Compound	Symmetry	Method	Mean atomic volume [Å^3/atom]	experiment
MoGeSiP6	P1	r2SCAN+rVV10	17.1	-
Y3Si5ON9	Pbcm	r2SCANh	11.8	volume = 11.82 Å³/atom (150 K, diffraction)
HgReO3	P4mm	r2SCAN+rVV10	15.6	-
NbCu5O4	P1	r2SCAN meta-GGA	12.2	-